r²SCAN gives Fr2AgSbBr2Cl4 (I4/mmm) a ρ of 4.949 g/cm^3, an average nearest-neighbor distance ⟨d_NN⟩ of 2.928 Å, a cell parameter a of 7.652 Å, a cell length c of 11.20 Å and a mean bond length between the Sb site and its 6 nearest neighbours of 2.712 Å. GGA-PBEsol predicts that AgScTe2 (P-421m) has a calculated energy gap of 0.44 eV. HLE17 gives TeS2 (C2) a calculated energy gap of 1.65 eV. MS0 predicts that InAlSb2 (P-4m2) has a calculated energy gap of 0.79 eV. LDA gives FeAl (iron monoaluminide) (Imma) ((001) biaxial strain, ε = +1%) an electronic density of states near the Fermi level (within about 0.2 eV) of 0.881 states/eV per atom, a ⟨v_F⟩ of 2.743 10⁵ m/s, a spin polarization near the Fermi level of -44.10 % and a largest single-site spin moment (m_max) of 1.813 Bohr magnetons. In the lab, unstrained FeAl (Pm-3m) shows an ordered moment of 0 μB (for Fe). HSE06 predicts that Sr2Ca4TeSe5 (C2/m) has an atomic volume of 28.8 A^3/atom. vdW-DF2 gives Sc4AsSe3 (Cmmm) (+3% biaxial strain in the (001) plane) an electronic density of states near the Fermi level (within about 0.2 eV) of 0.655 states/eV per atom, a strain energy E_s of 14.63 meV atom⁻¹ and a half-trace of the in-plane stress tensor (compression negative) of 3.519 GPa. LDA predicts that Li3PS4 (lithium orthothiophosphate) (I-42m) has an atomic volume of 18.3 A^3/atom. r²SCAN predicts that SnAuAg (R-3m) has a ρλ along the c-axis of 23.00 10⁻¹⁶ Ω m². r²SCAN gives beta1-trinickel silicide (+2% [110] uniaxial strain, lateral dimensions fixed) an electronic density of states near the Fermi level (within about 0.2 eV) of 0.561 states/eV per atom, a ⟨v_F⟩ of 1.561 10⁵ m/s, a strain energy E_s of 5.061 meV atom⁻¹ and a uniaxial stress (tension positive) of 7.546 GPa. GGA-PBEsol predicts that ZrLaAs (P4/nmm) has a lowest zone-center optical phonon frequency (negative if imaginary) of 83.61 cm⁻¹, a phonon-limited basal-plane resistivity at room temperature of 37.05 uOhm cm, a 300 K lattice-scattering resistivity along c of 82.68 uOhm cm, a λ_ep of 0.236 and an electron MFP at room temperature of 6.452 nm. r²SCAN predicts that Cs2As2TeSSe4 (P1) (remark: doubtful) has a hole conductivity effective mass (directional harmonic mean) of 1.050 m₀.